{"compound": "rock salt SnTe", "system": "+1.6% strain applied along the [110] axis", "method": "r²SCAN", "mean atomic volume [Å³/atom]": 32.5, "lab value": "unstrained SnTe (Fm-3m): volume = 31.55 Å³/atom (diffraction)"}
{"compound": "BVSi2", "space_group": "R3m", "system": "at a pressure of 4 GPa", "method": "PBEsol", "mean atomic volume [Å³/atom]": 11.9}
{"compound": "Pd2Ru2GeSi", "space_group": "P-6m2", "method": "MACE-MPA-0 (machine-learned potential)", "mean atomic volume [Å³/atom]": 13.9}
{"compound": "In2PAs", "space_group": "R3m", "method": "vdW-DF-cx", "mean atomic volume [Å³/atom]": 27.5}
{"compound": "Hf2Mo2CN3", "space_group": "P-6m2", "system": "+1.5% strain applied along the [11-20] axis", "method": "PET-MAD-S 1.6 (machine-learned potential)", "mean atomic volume [Å³/atom]": 11.2}
{"compound": "Ti2MoN3", "space_group": "P-3m1", "system": "at a pressure of 10 GPa", "method": "MACE-MPA-0 (machine-learned potential)", "mean atomic volume [Å³/atom]": 9.4}
{"compound": "MoVW2Se8", "space_group": "P2/m", "method": "rev-vdW-DF2", "mean atomic volume [Å³/atom]": 20.3}
{"compound": "MgAl2SnO6", "space_group": "R32", "method": "PBEsol", "mean atomic volume [Å³/atom]": 9.6}
{"compound": "Cs2AuLuI6", "space_group": "P4/mmm", "method": "r²SCAN", "mean atomic volume [Å³/atom]": 44.8}
{"compound": "Cu2GaAlO4", "space_group": "C2/m", "method": "PBEsol", "mean atomic volume [Å³/atom]": 10.4}
{"compound": "BaW6O18", "space_group": "P6mm", "method": "PET-MAD-S 1.6 (machine-learned potential)", "mean atomic volume [Å³/atom]": 14.4}
{"compound": "A15 V3Ge", "space_group": "Pm-3n", "system": "biaxially strained by -1.5% in the (001) plane", "method": "PET-OMAD-S (machine-learned potential)", "mean atomic volume [Å³/atom]": 12.8, "lab value": "unstrained V3Ge (Pm-3n): volume = 13.55 Å³/atom (diffraction)"}
{"compound": "Ba3SnTi2O9", "space_group": "P4/mmm", "system": "at a pressure of 4 GPa", "method": "WC", "mean atomic volume [Å³/atom]": 12.9}
{"compound": "TiVO4", "space_group": "Cmmm", "method": "PBE", "mean atomic volume [Å³/atom]": 10.4}
{"compound": "Fe", "space_group": "Fm-3m", "method": "WC", "remark": "doubtful", "mean atomic volume [Å³/atom]": 10.1, "lab value": "volume = 11.58 Å³/atom (diffraction)"}
{"compound": "fcc Ti", "method": "RPBE", "mean atomic volume [Å³/atom]": 17.8, "lab value": "Ti (P63/mmc): volume = 17.66 Å³/atom (diffraction)"}
{"compound": "HgBr", "space_group": "I4/mmm", "method": "SevenNet-0+D3(BJ) (machine-learned potential)", "mean atomic volume [Å³/atom]": 30.6, "lab value": "volume = 30.00 Å³/atom (diffraction)"}
{"compound": "InAlO3", "space_group": "C2/m", "method": "PBEsol", "mean atomic volume [Å³/atom]": 11.8}
{"compound": "ZrMoN2", "space_group": "P-3m1", "method": "SevenNet-l3i5 (machine-learned potential)", "mean atomic volume [Å³/atom]": 11.4}
{"compound": "GeSi2", "space_group": "P-3m1", "system": "biaxially strained by +1.2% in the (0001) plane", "method": "MACE-MPA-0 (machine-learned potential)", "mean atomic volume [Å³/atom]": 21.7}
{"compound": "CoPtAgAl", "space_group": "P4mm", "method": "PBE", "mean atomic volume [Å³/atom]": 14.4}
{"compound": "CHfSiO6", "space_group": "P1", "system": "biaxially strained by +1% in the (100) plane", "method": "PBEsol", "mean atomic volume [Å³/atom]": 11.9}
{"compound": "Ba2TiSnO6", "space_group": "P4mm", "method": "PBE", "mean atomic volume [Å³/atom]": 14.2}
{"compound": "ideal beta-cristobalite GeO2", "space_group": "Fd-3m", "method": "PBE", "mean atomic volume [Å³/atom]": 21.4, "lab value": "GeO2 (P42/mnm): volume = 9.21 Å³/atom (diffraction)"}